{"compound": "InGa4NAs4", "space_group": "No. 8", "system": "V_As^{×} defect (site 4 of 4), 30-atom cell", "method": "LDA", "remark": "doubtful", "net spin moment of the cell [μB]": 0.000, "largest spin moment on one atom [μB]": 0.000}
{"compound": "Cu3Al", "space_group": "Pmmn", "system": "Ni substituting for Cu (site 2 of 2), 1 in 24", "method": "HSE06", "density of states within about 0.4 eV of the Fermi level [states/eV per atom]": 0.252}
{"compound": "Ba2LaRhO6(110)", "space_group": "No. 225", "system": "9.0 Å film", "method": "r²SCAN", "density of states within about 0.2 eV of the Fermi level [states/eV per atom]": 0.235, "spin polarisation near the Fermi level [%]": -99.93, "largest spin moment on one atom [μB]": 1.062}
{"compound": "TiCuGeSi(100)", "space_group": "No. 129", "system": "7.2 Å film", "method": "r²SCAN", "surface energy [J/m2]": 1.96}
{"compound": "InGa5P2As4", "space_group": "No. 8", "method": "TPSSh", "calculated widest gap near the Fermi level [eV]": 1.340, "calculated gap between filled and empty levels [eV]": 1.340}
{"compound": "Rb2PdCl4F2", "space_group": "No. 12", "system": "Co_Pd defect, 1 in 4", "method": "RS-DDH", "calculated gap between filled and empty levels [eV]": 2.119, "net spin moment of the cell [μB]": 3, "largest spin moment on one atom [μB]": 2.835}
{"compound": "Sn2MnTe4(110)", "space_group": "No. 12", "system": "11.7 Å film", "method": "TM", "density of states within about 0.2 eV of the Fermi level [states/eV per atom]": 0.426, "spin polarisation near the Fermi level [%]": 10.23, "largest spin moment on one atom [μB]": 3.792}
{"compound": "Mg3Y3Ir2Zn", "space_group": "P31m", "system": "Zr substituting for Y, 1 in 9", "method": "PBEsol", "density of states within about 0.4 eV of the Fermi level [states/eV per atom]": 0.657}
{"compound": "NbPt2", "space_group": "I4/mmm", "method": "PBEsol", "formation energy [eV/atom]": -0.68}
{"compound": "SbP", "space_group": "No. 160", "system": "nanosheet, 2 layers", "method": "PBEsol+D3(BJ)", "cleavage energy [J/m2]": 1.41}
{"compound": "MoRu2Al", "system": "(110)-cut slab, about 8 Å thick", "method": "PBEsol", "lattice constant a [Å]": 4.190, "lattice constant b [Å]": 6.262, "mean distance to the nearest neighbour [Å]": 2.545, "height between the outermost atoms [Å]": 6.714}
{"compound": "GaAlNAs", "space_group": "No. 8", "system": "Sn_Ga defect (next to 3 N), 1 in 9", "method": "PBEsol", "substitution energy [eV]": 1.10}
{"compound": "orthorhombic perovskite ScAlO3", "system": "Ca_Sc defect, 1 in 8", "method": "HSE06", "remark": "doubtful: it includes the strain energy of another functional's geometry", "substitution energy [eV]": 5.29}
{"compound": "Sr3Mg2Au3Sn(010)", "space_group": "No. 38", "system": "6.7 Å film", "method": "HSE12s", "remark": "doubtful", "work function [eV]": 2.70}
{"compound": "Ni3Fe", "space_group": "No. 194", "system": "Ru_Fe defect, 1 in 6", "method": "HSE06", "remark": "doubtful: it includes the strain energy of another functional's geometry", "substitution energy [eV]": 0.61}
{"compound": "Ta3Ir5", "space_group": "No. 65", "system": "V_Ta^{×} defect (next to 10 Ir and 2 Ta), 32-atom cell, Ir-rich", "method": "PBEsol", "formation energy [eV]": 1.58}
{"compound": "RuCo5Ni", "space_group": "No. 160", "method": "r²SCAN", "magnetic moment [μB/atom]": 1.53}
{"compound": "MgPb2SSe2", "space_group": "No. 156", "method": "RS-DDH", "calculated widest gap near the Fermi level [eV]": 0.703, "calculated gap between filled and empty levels [eV]": 0.703}
{"compound": "SrCuGa6", "space_group": "P4/mmm", "method": "PBEsol", "density of states within about 0.4 eV of the Fermi level [states/eV per atom]": 0.238}
{"compound": "Ba3ZrFe2O9", "space_group": "P-3m1", "method": "r²SCAN", "largest spin moment on one atom [μB]": 3.403}
{"compound": "Ni2Se3(10-11)", "space_group": "No. 167", "system": "5.0 Å film", "method": "r²SCAN+rVV10", "surface energy [J/m2]": 0.73}
{"compound": "ZnPVO5", "space_group": "No. 15", "method": "SCAN+rVV10", "largest spin moment on one atom [μB]": 1.871}
{"compound": "alpha-Y2Si2O7", "space_group": "No. 2", "system": "V_O^{×} defect (site 10 of 14), 44-atom cell, from the pure elements", "method": "r²SCAN+rVV10", "remark": "doubtful: it includes the strain energy of another functional's geometry", "formation energy [eV]": 6.37}
{"compound": "TiSi3C4(010)", "space_group": "No. 8", "system": "6.3 Å film", "method": "PET-OMat-S+D3(BJ) (machine-learned potential)", "surface energy [J/m2]": 2.47}
{"compound": "Zr2Sn", "space_group": "No. 194", "system": "Mo_Zr defect (11-fold site), 1 in 24", "method": "r²SCAN", "density of states within about 0.4 eV of the Fermi level [states/eV per atom]": 0.642}
{"compound": "Fe2Ge", "system": "(110)-cut slab, about 11 Å thick, with Ru for the outermost Fe", "method": "HISS", "magnetic moment [μB/atom]": 1.39}
{"compound": "RuCoNi2(11-20)", "space_group": "No. 187", "system": "5.1 Å film", "method": "PET-OMat-S (machine-learned potential)", "surface energy [J/m2]": 2.43}
{"compound": "Ba2La4As3N2(101)", "space_group": "No. 139", "system": "14.3 Å film", "method": "r²SCAN", "density of states within about 0.2 eV of the Fermi level [states/eV per atom]": 0.326}
{"compound": "2H-SiC", "space_group": "P63mc", "system": "Rh substituting for Si, 1 in 36", "method": "r²SCAN", "remark": "doubtful", "net spin moment of the cell [μB]": 1, "largest spin moment on one atom [μB]": 0.360}
{"compound": "Cu3PSe4", "space_group": "No. 121", "system": "Si_P defect, 1 in 4", "experiment": "Cu3PSe4 (Pmn21): optical gap = 1.4 eV (at room temperature, by diffuse reflectance, on a powder)", "method": "HSE06", "calculated widest gap near the Fermi level [eV]": 0.791, "calculated gap between filled and empty levels [eV]": 0.000}
{"compound": "Zr5VRu4(110)", "space_group": "No. 123", "system": "4.6 Å film", "method": "PBEsol", "remark": "not the ground state; doubtful", "work function [eV]": 3.95}
{"compound": "TiAl2", "space_group": "No. 59", "experiment": "TiAl2 (I41/amd): density = 3.512 g/cm³ (X-ray density)", "method": "r²SCAN", "lattice constant a [Å]": 3.084, "lattice constant b [Å]": 3.767, "lattice constant c [Å]": 8.454, "density [g/cm³]": 3.444, "mean distance to the nearest neighbour [Å]": 2.799, "shortest distance between two atoms [Å]": 2.797}